In experiments on ErAu2 (I4/mmm), the volume is 19.94 Å³/atom (diffraction). When ErAu2 in I4/mmm is calculated with vdW-DF3-opt2, the volume is 20.1 Å³/atom.
As measured, Ta4AlC3 (P63/mmc) has a volume of 12.64 Å³/atom (293 K, diffraction). When Ta4AlC3 in P63/mmc is calculated with DFT-LDA, the volume is 12.3 Å³/atom.
In the lab, Ni2Sc (Fd-3m) shows a volume of 13.72 Å³/atom (diffraction). When Ni2Sc in Fd-3m, no. 227 is calculated with r²SCAN+D4, the volume is 13.3 Å³/atom.
Measurements on SeO2 (P42/mbc) find a volume of 14.58 Å³/atom (139 K, diffraction). When SeO2 in P42/mbc, no. 135 is calculated with vdW-DF3-opt2, the volume is 14.6 Å³/atom.
In the lab, Cu2O(SO4) (C2/m) shows a volume of 11.94 Å³/atom (diffraction). When Cu2O(SO4) in C2/m is calculated with optB88-vdW, the volume is 12.1 Å³/atom.
When OsGe2 in C2/m, no. 12 is calculated with DFT-LDA, the volume is 15.2 Å³/atom.
We ran DFT-LDA on MgBr2 in P-3m1, no. 164 and found that its volume is 25.0 Å³/atom.
When Pb2KCl5 (P21/c) is measured, the volume is 27.44 Å³/atom (diffraction). We ran HSEsol on Pb2KCl5 in P21/c, no. 14 (remark: it relaxed far from the starting structure) and found that its volume is 26.9 Å³/atom.